Computed values

According to r2SCAN, ordered Mg<sub>0.75</sub>Cd<sub>0.25</sub>S in P-43m has a lattice thermal conductivity in its best direction at 300 K by the Boltzmann equation in r2SCAN of 12.69 W/(m K).

According to r2SCAN, AlCuSi<sub>2</sub>P<sub>4</sub> in I-4 (temperature: 300, grain: 20) has a lattice thermal conductivity in its best direction at 300 K by the Boltzmann equation in r2SCAN of 30.88 W/(m K), a mean lattice thermal conductivity with one isotope of each element at 300 K by the Boltzmann equation in r2SCAN of 30.81 W/(m K), a share of the heat-carrying phonons' scattering that is by four-phonon collisions at 300 K by the Boltzmann equation in r2SCAN of 5.5 %, a free path beyond which half of the heat is carried at 300 K by the Boltzmann equation in r2SCAN of 419.4 nm, a lattice thermal conductivity along a at 300 K by the Boltzmann equation in r2SCAN of 30.88 W/(m K) and a lattice thermal conductivity along b at 300 K by the Boltzmann equation in r2SCAN of 30.88 W/(m K).

According to r2SCAN, HgAs<sub>2</sub> in P4<sub>3</sub>2<sub>1</sub>2 (temperature: 300) has a lattice thermal conductivity in its best direction at 300 K by the Boltzmann equation in r2SCAN of 1.42 W/(m K), a mean lattice thermal conductivity with one isotope of each element at 300 K by the Boltzmann equation in r2SCAN of 1.34 W/(m K), a share of the heat-carrying phonons' scattering that is by four-phonon collisions at 300 K by the Boltzmann equation in r2SCAN of 13.7 %, a free path beyond which half of the heat is carried at 300 K by the Boltzmann equation in r2SCAN of 36.3 nm, a lattice thermal conductivity along a at 300 K by the Boltzmann equation in r2SCAN of 1.29 W/(m K) and a lattice thermal conductivity along b at 300 K by the Boltzmann equation in r2SCAN of 1.29 W/(m K).

According to r2SCAN+rVV10, GaHg<sub>2</sub>Te<sub>3</sub>Br in P2<sub>1</sub> (temperature: 300) has a lattice thermal conductivity in its best direction at 300 K by the Boltzmann equation in r2SCAN of 0.49 W/(m K), a mean lattice thermal conductivity with one isotope of each element at 300 K by the Boltzmann equation in r2SCAN of 0.40 W/(m K), a share of the heat-carrying phonons' scattering that is by four-phonon collisions at 300 K by the Boltzmann equation in r2SCAN of 26.6 %, a free path beyond which half of the heat is carried at 300 K by the Boltzmann equation in r2SCAN of 24.1 nm, a lattice thermal conductivity along a at 300 K by the Boltzmann equation in r2SCAN of 0.42 W/(m K) and a lattice thermal conductivity along b at 300 K by the Boltzmann equation in r2SCAN of 0.36 W/(m K).

According to r2SCAN, SnMg<sub>4</sub>BaSb<sub>2</sub> in R-3m (temperature: 300) has a lattice thermal conductivity in its best direction at 300 K by the Boltzmann equation in r2SCAN of 5.82 W/(m K), a mean lattice thermal conductivity with one isotope of each element at 300 K by the Boltzmann equation in r2SCAN of 5.50 W/(m K), a share of the heat-carrying phonons' scattering that is by four-phonon collisions at 300 K by the Boltzmann equation in r2SCAN of 9.2 %, a free path beyond which half of the heat is carried at 300 K by the Boltzmann equation in r2SCAN of 38.7 nm, a lattice thermal conductivity along a at 300 K by the Boltzmann equation in r2SCAN of 5.82 W/(m K) and a lattice thermal conductivity along b at 300 K by the Boltzmann equation in r2SCAN of 5.82 W/(m K).

According to r2SCAN, delafossite copper scandium oxide in R-3m (temperature: 300) has a lattice thermal conductivity in its best direction at 300 K by the Boltzmann equation in r2SCAN of 29.09 W/(m K), a mean lattice thermal conductivity with one isotope of each element at 300 K by the Boltzmann equation in r2SCAN of 22.70 W/(m K), a share of the heat-carrying phonons' scattering that is by four-phonon collisions at 300 K by the Boltzmann equation in r2SCAN of 19.1 %, a free path beyond which half of the heat is carried at 300 K by the Boltzmann equation in r2SCAN of 79.9 nm, a lattice thermal conductivity along a at 300 K by the Boltzmann equation in r2SCAN of 18.89 W/(m K) and a lattice thermal conductivity along b at 300 K by the Boltzmann equation in r2SCAN of 18.89 W/(m K).

According to r2SCAN+rVV10, TaAu<sub>3</sub>Te<sub>4</sub> in P-43m (temperature: 300) has a lattice thermal conductivity in its best direction at 300 K by the Boltzmann equation in r2SCAN of 1.81 W/(m K), a mean lattice thermal conductivity with one isotope of each element at 300 K by the Boltzmann equation in r2SCAN of 1.82 W/(m K), a share of the heat-carrying phonons' scattering that is by four-phonon collisions at 300 K by the Boltzmann equation in r2SCAN of 22.0 %, a free path beyond which half of the heat is carried at 300 K by the Boltzmann equation in r2SCAN of 88.6 nm, a lattice thermal conductivity along a at 300 K by the Boltzmann equation in r2SCAN of 1.81 W/(m K) and a lattice thermal conductivity along b at 300 K by the Boltzmann equation in r2SCAN of 1.81 W/(m K).

At the r2SCAN level, ordered Sn<sub>0.25</sub>Ge<sub>0.75</sub>O<sub>2</sub> in Cmmm (temperature: 300) shows a lattice thermal conductivity in its best direction at 300 K by the Boltzmann equation in r2SCAN of 35.04 W/(m K), a mean lattice thermal conductivity with one isotope of each element at 300 K by the Boltzmann equation in r2SCAN of 29.39 W/(m K), a share of the heat-carrying phonons' scattering that is by four-phonon collisions at 300 K by the Boltzmann equation in r2SCAN of 3.3 %, a free path beyond which half of the heat is carried at 300 K by the Boltzmann equation in r2SCAN of 54.1 nm, a lattice thermal conductivity along a at 300 K by the Boltzmann equation in r2SCAN of 23.39 W/(m K) and a lattice thermal conductivity along b at 300 K by the Boltzmann equation in r2SCAN of 25.97 W/(m K).

According to r2SCAN, Al<sub>2</sub>ZnSi<sub>4</sub>P<sub>2</sub>S in R3m (temperature: 300, grain: 20) has a lattice thermal conductivity in its best direction at 300 K by the Boltzmann equation in r2SCAN of 26.69 W/(m K), a mean lattice thermal conductivity with one isotope of each element at 300 K by the Boltzmann equation in r2SCAN of 21.66 W/(m K), a share of the heat-carrying phonons' scattering that is by four-phonon collisions at 300 K by the Boltzmann equation in r2SCAN of 8.3 %, a free path beyond which half of the heat is carried at 300 K by the Boltzmann equation in r2SCAN of 57.7 nm, a lattice thermal conductivity along a at 300 K by the Boltzmann equation in r2SCAN of 26.69 W/(m K) and a lattice thermal conductivity along b at 300 K by the Boltzmann equation in r2SCAN of 26.69 W/(m K).

At the r2SCAN level, NaLi2BaYCd2Sb4 in P21/m (temperature: 300) shows a lattice thermal conductivity in its best direction at 300 K by the Boltzmann equation in r2SCAN of 1.27 W/(m K), a mean lattice thermal conductivity with one isotope of each element at 300 K by the Boltzmann equation in r2SCAN of 1.04 W/(m K), a share of the heat-carrying phonons' scattering that is by four-phonon collisions at 300 K by the Boltzmann equation in r2SCAN of 18.7 %, a free path beyond which half of the heat is carried at 300 K by the Boltzmann equation in r2SCAN of 22.4 nm, a lattice thermal conductivity along a at 300 K by the Boltzmann equation in r2SCAN of 1.03 W/(m K) and a lattice thermal conductivity along b at 300 K by the Boltzmann equation in r2SCAN of 1.27 W/(m K).

According to r2SCAN+rVV10, ε-gallium(II) selenide has a lattice thermal conductivity in its best direction at 300 K by the Boltzmann equation in r2SCAN of 25.70 W/(m K).

At the r2SCAN+rVV10 level, BiGa<sub>3</sub>InNa<sub>3</sub>KSb<sub>15</sub> in Pm (temperature: 300) shows a lattice thermal conductivity in its best direction at 300 K by the Boltzmann equation in r2SCAN of 1.01 W/(m K), a mean lattice thermal conductivity with one isotope of each element at 300 K by the Boltzmann equation in r2SCAN of 0.53 W/(m K), a share of the heat-carrying phonons' scattering that is by four-phonon collisions at 300 K by the Boltzmann equation in r2SCAN of 22.6 %, a free path beyond which half of the heat is carried at 300 K by the Boltzmann equation in r2SCAN of 8.3 nm, a lattice thermal conductivity along a at 300 K by the Boltzmann equation in r2SCAN of 0.27 W/(m K) and a lattice thermal conductivity along b at 300 K by the Boltzmann equation in r2SCAN of 1.01 W/(m K).

According to r2SCAN, ThBiLa<sub>3</sub>SbHO<sub>3</sub> in Pmm2 (temperature: 300) has a lattice thermal conductivity in its best direction at 300 K by the Boltzmann equation in r2SCAN of 6.56 W/(m K), a mean lattice thermal conductivity with one isotope of each element at 300 K by the Boltzmann equation in r2SCAN of 5.21 W/(m K), a share of the heat-carrying phonons' scattering that is by four-phonon collisions at 300 K by the Boltzmann equation in r2SCAN of 8.0 %, a free path beyond which half of the heat is carried at 300 K by the Boltzmann equation in r2SCAN of 24.3 nm, a lattice thermal conductivity along a at 300 K by the Boltzmann equation in r2SCAN of 6.56 W/(m K) and a lattice thermal conductivity along b at 300 K by the Boltzmann equation in r2SCAN of 6.55 W/(m K).

According to r2SCAN+rVV10, GaAg<sub>2</sub>RbCs<sub>2</sub>S<sub>4</sub> in P2<sub>1</sub>/c (temperature: 300) has a lattice thermal conductivity in its best direction at 300 K by the Boltzmann equation in r2SCAN of 0.32 W/(m K), a mean lattice thermal conductivity with one isotope of each element at 300 K by the Boltzmann equation in r2SCAN of 0.29 W/(m K), a share of the heat-carrying phonons' scattering that is by four-phonon collisions at 300 K by the Boltzmann equation in r2SCAN of 22.9 %, a free path beyond which half of the heat is carried at 300 K by the Boltzmann equation in r2SCAN of 6.7 nm, a lattice thermal conductivity along a at 300 K by the Boltzmann equation in r2SCAN of 0.31 W/(m K) and a lattice thermal conductivity along b at 300 K by the Boltzmann equation in r2SCAN of 0.32 W/(m K).

According to r2SCAN, GaIrRe<sub>2</sub>Ge<sub>4</sub> in P-4n2 (temperature: 300) has a lattice thermal conductivity in its best direction at 300 K by the Boltzmann equation in r2SCAN of 2.14 W/(m K), a mean lattice thermal conductivity with one isotope of each element at 300 K by the Boltzmann equation in r2SCAN of 2.00 W/(m K), a share of the heat-carrying phonons' scattering that is by four-phonon collisions at 300 K by the Boltzmann equation in r2SCAN of 6.5 %, a free path beyond which half of the heat is carried at 300 K by the Boltzmann equation in r2SCAN of 25.2 nm, a lattice thermal conductivity along a at 300 K by the Boltzmann equation in r2SCAN of 2.14 W/(m K) and a lattice thermal conductivity along b at 300 K by the Boltzmann equation in r2SCAN of 2.14 W/(m K).

At the r2SCAN level, half-Heusler CoZrSb in F-43m (temperature: 300) shows a lattice thermal conductivity in its best direction at 300 K by the Boltzmann equation in r2SCAN of 26.31 W/(m K), a mean lattice thermal conductivity with one isotope of each element at 300 K by the Boltzmann equation in r2SCAN of 27.84 W/(m K), a share of the heat-carrying phonons' scattering that is by four-phonon collisions at 300 K by the Boltzmann equation in r2SCAN of 5.0 %, a free path beyond which half of the heat is carried at 300 K by the Boltzmann equation in r2SCAN of 43.4 nm, a lattice thermal conductivity along a at 300 K by the Boltzmann equation in r2SCAN of 26.31 W/(m K) and a lattice thermal conductivity along b at 300 K by the Boltzmann equation in r2SCAN of 26.31 W/(m K). In the lab, it shows a thermal conductivity of 15 W/(m K) (300 K).